When monoclinic germanium dioxide is calculated with r2SCAN, the volume is 9 Å³ per atom. As measured, GeO2 (P42/mnm) has a volume of 9.26 Å³/atom (diffraction).
We ran SevenNet-l3i5 (machine-learned potential) on ordered K0.6Na0.4I (No. 71) and found that its volume is 42 Å³ per atom.
We ran PBEsol on WFe2Al (No. 123) and found that its volume is 12 Å³ per atom.
When ordered GaTe0.5Se0.25S0.25 (No. 6) is calculated with PET-MAD-S 1.6+D3(BJ) (machine-learned potential), the volume is 27 Å³ per atom.
When lanthanum oxybromide (LaOBr) (No. 129) is calculated with r2SCAN, the volume is 22 Å³ per atom. Experimentally, it has a volume of 21.31 Å³/atom (diffraction).
When Ag2Cu2Pd (No. 38) is calculated with EAM (force field), the volume is 15 Å³ per atom.
We ran r2SCAN+D3(BJ) on SnAsSe3 (No. 186) and found that its volume is 24 Å³ per atom.
We ran r2SCAN on Ba2InSnAs (No. 11) and found that its volume is 38 Å³ per atom.
When VCrPt2 (No. 123) is calculated with PET-OMat-S (machine-learned potential), the volume is 14 Å³ per atom.
When Mn6Fe6CoNi2 (Cm) is calculated with MACE-MPA-0 (machine-learned potential), the volume is 11 Å³ per atom.
We ran PET-OMat-S (machine-learned potential) on ordered Pd3PtZn0.5Cd1.5 (No. 107) and found that its volume is 16 Å³ per atom.
We ran rVV10 on BiAs3S6 (P21/m) and found that its volume is 23 Å³ per atom.
When ordered Sr0.5Ca1.5Si0.5Ge0.5 (No. 6) is calculated with PBEsol, the volume is 28 Å³ per atom.
When Mg2Sc2RhAg3 (I4/mmm) is calculated with r2SCAN, the volume is 18 Å³ per atom.
When TaPtSi (No. 11) is calculated with MACE-MPA-0 (machine-learned potential), the volume is 16 Å³ per atom.
We ran r2SCAN on ordered Ge1.5Si1.5N4 (No. 9) and found that its volume is 11 Å³ per atom.
We ran mBEEF on YbHBr (No. 129) and found that its volume is 20 Å³ per atom.
We ran r2SCAN on CaLa2Ni4Ga2 (C2/m) and found that its volume is 19 Å³ per atom.
When InAl2NP2 (No. 44) is calculated with PBEsol+D3(BJ), the volume is 18 Å³ per atom.
When BiGaO3 (No. 62) is calculated with HSE06, the volume is 12 Å³ per atom.
We ran PBEsol on Tl3SbAs2Te6 (No. 12) (remark: doubtful: it relaxed to a cell whose proportions differ from the given one's by over 8%) and found that its volume is 30 Å³ per atom.
We ran r2SCAN on FePt5 (No. 123) (remark: doubtful) and found that its volume is 15 Å³ per atom.
We ran PBEsol on Pt4Cu (No. 87) and found that its volume is 14 Å³ per atom.
When Ca3ScNSb2 (No. 71) is calculated with r2SCAN, the volume is 24 Å³ per atom.
When IrO2 (P42/mnm) is calculated with LDA, the volume is 10 Å³ per atom. Measurements on it find a volume of 10.68 Å³/atom (diffraction).
We ran PBEsol on MgCu3S2Te2 (C2) and found that its volume is 21 Å³ per atom.
When Rb5CuBi2 (No. 166) is calculated with PBEsol, the volume is 41 Å³ per atom.
When Ag2HgSeI2 (Cmc21) is calculated with PET-OMat-S (machine-learned potential), the volume is 35 Å³ per atom.
We ran rVV10 on Sb2SeTe2 (No. 2) and found that its volume is 32 Å³ per atom. Measurements on Sb2SeTe2 (R-3m) find a volume of 30.32 Å³/atom (302 K, diffraction).
When V8Mo (No. 139) is calculated with PET-MAD-S 1.6 (machine-learned potential), the volume is 14 Å³ per atom.
We ran r2SCAN on VMn2Co (Fm-3m) (remark: doubtful) and found that its volume is 13 Å³ per atom.
When ordered Ta1.5Nb0.5IrAl3 (No. 156) is calculated with BEEF-vdW, the volume is 16 Å³ per atom.